First-principles data

- orthorhombic Au3TaS2Te2 (Cmm2), (010) biaxial strain, ε = -2.4%: DFT-LDA calculated bandgap 0.60 eV
- LaScO3 (P3m1): r2SCAN meta-GGA calculated bandgap 3.96 eV [experimental value: LaScO3 (Pnma): band gap = 6.0 eV (onset of optical conductivity)]
- monoclinic MgH4O2Cl2 (C2/m), [001], [010] shear strain component = +2.25%: HSE06 hybrid DFT calculated bandgap 6.81 eV
- trigonal CsNaSeO4 (P-3m1): HSE06@PBE calculated bandgap 5.42 eV
- tetragonal Pb2GaNbO6 (P4/mmm), fixed Pb2InNbO6 cell: DFT (PBE) calculated bandgap 1.44 eV
- monoclinic In6AlPAs6 (Cm), (010) biaxial strain, ε = +2%: r2SCAN meta-GGA calculated bandgap 0.15 eV
- GaAlNP (Pmm2), +1% uniaxial strain along [100], other dimensions held: DFT (PBE) calculated bandgap 0.00 eV
- tetragonal AgI (P4/nmm): DFT-LDA calculated bandgap 1.01 eV [experimental value: AgI (phase not stated): band gap = 2.8 eV (298 K)]
- tetragonal CdZnSe2 (P-4m2): GW (G0W0@PBE) calculated bandgap 1.59 eV [experimental value: CdZnSe2 (alloy, F-43m): band gap = 2.1 eV (experimental value quoted from Adachi's 2009 compilation)]
- LuInGa2O6 (P-3m1): HSE06@PBE calculated bandgap 3.68 eV
- CsRbBr2 (P4/mmm), on the lattice of CsRbCl2: HSE06 hybrid DFT calculated bandgap 5.84 eV
- orthorhombic ZrSn2GeO8 (Cmm2): GW (G0W0@PBEsol) calculated bandgap 3.53 eV